Computed values

HSE06 gives Co2AgAl (No. 156) (+1% [1-100] uniaxial strain) a theoretical energy gap of 0.0 eV.
HSE06 gives HgMg3Se4 (No. 215) (remark: without LO-TO splitting) an ω_max(Γ) of 297 cm-1.
PBEsol predicts that Na2Rh (No. 225) (at 3 GPa) has an average volume per atom of 22 A^3/atom.
PBEsol gives shcherbinaite (divanadium pentoxide) (-3% equibiaxial strain in (100)) (remark: without LO-TO splitting) an ω_max(Γ) of 1027 cm-1. Experiment gives unstrained V2O5 (layered V2O5 (PDF 41-1426), Pmmn) a highest zone-centre phonon of 996 cm⁻¹ (powder, operando Raman spectroscopy).
rVV10 gives SbAs3O4F4 (P1) a mh* (harmonic average over directions) of 1.774 m_0, a GH of 10.46 GPa, a polycrystalline Young's modulus (Hill) of 26.20 GPa, a Γ-point frequency of the computational cell's topmost phonon branch of 714.0 cm-1, a mixing energy relative to AsOF and SbOF in the P21 structure of 1.903 meV per atom and a Poisson's ratio (Hill) of 0.252.
DD-PBE0 predicts that NbSe2IBr (No. 2) has a theoretical energy gap of 1.9 eV.
DD-r2SCANH gives γ-trisilicon tetranitride (No. 227) (+3% [111] uniaxial strain) a theoretical lowest direct bandgap of 5.080 eV. As measured, unstrained Si3N4 (Fd-3m) has a band gap of 5.05 eV.
r2SCAN gives strontium aluminum niobate (Sr2AlNbO6) (No. 87) (remark: doubtful) a static relative permittivity of 26. Measurements on Sr(Al0.5Nb0.5)O3 (alloy, cubic) find a static permittivity of 17.3.
HSE06 gives Sr2RuRhGe2 (P-4m2) (remark: doubtful: it includes the strain energy of another functional's geometry) an E_f of -0.7 eV/atom.
r2SCAN predicts that Pb3Sn3Se2Te4 (No. 12) (+1.5% equibiaxial strain in (010)) has a theoretical lowest direct bandgap of 0.397 eV.
r2SCAN predicts that TaWMo4 (No. 164) has an E_f of -0.1 eV/atom.
MACE-MPA-0 (machine-learned potential) predicts that Rb4AuI3 (No. 65) has an E_f of -1.3 eV/atom.
r2SCAN0 gives 8H-carborundum (+3% [1-100] uniaxial strain) a theoretical energy gap of 3.4 eV. In the lab, unstrained SiC (8H, P63mc) shows a band gap of 2.86 eV (indirect, exciton gap).
r2SCAN+rVV10 gives PtTlF6 (No. 12) (remark: without LO-TO splitting) an ω_max(Γ) of 598 cm-1.
PBEsol predicts that NiCu (C2/m) has an electronic DOS in a window of about ±0.4 eV centered on the Fermi energy of 1.162 states/eV per atom and a Γ-point frequency of the computational cell's topmost phonon branch of 297.7 cm-1.
HSE06+D3(BJ) gives WSTe (No. 164) (+2.4% equibiaxial strain in (0001)) a theoretical energy gap of 0.6 eV.